Simulation summary

According to r²SCAN+rVV10, Ti3Mo2Si2C7 (space group No. 160) has an energy of formation of -0.05 eV per atom.
According to HSE06, Cu2CdGeS2Se2 (space group No. 42) has a transverse speed of sound in a polycrystal of 2.301 km/s and an elastic Debye temperature of 275.0 K.
Measurements on unstrained BaBiO3 (R-3) find a volume of 16.52 Å³/atom (diffraction). According to r2SCAN, rhombohedral BaBiO3 (space group No. 148) (-0.8% uniaxial strain along [0001]) has a volume of 16.5 Å³ per atom.
At the HSE12s+SOC level, W2Rh2CuAl3 (space group No. 99) shows a density of states within about 0.2 eV of the Fermi level of 0.408 states/eV per atom.
According to evGW0@r²SCAN, PdAg2F6 (space group No. 162) has a theoretical smallest direct gap of 2.733 eV.
According to PBEsol, Si3CN4 (space group No. 6) has a mean electron mass of 0.51 electron masses.
According to HSE06, CuAl2-type Zr2Ni (+1.5% uniaxial strain along [110]) (remark: without LO-TO splitting) has a top optical phonon of 207 cm⁻¹.
At the PET-MAD-S 1.6 (machine-learned potential) level, Pt3Ag2Cu (space group No. 164) (-2% uniaxial strain along [11-20]) shows a lowest optical phonon at the zone centre (negative if imaginary) of 28.00 cm⁻¹.